1. B2 NiAl in Pm-3m: GGA-PBE cell volume per atom 12.1 Å^3/atom [observed: volume = 11.96 Å³/atom (diffraction)]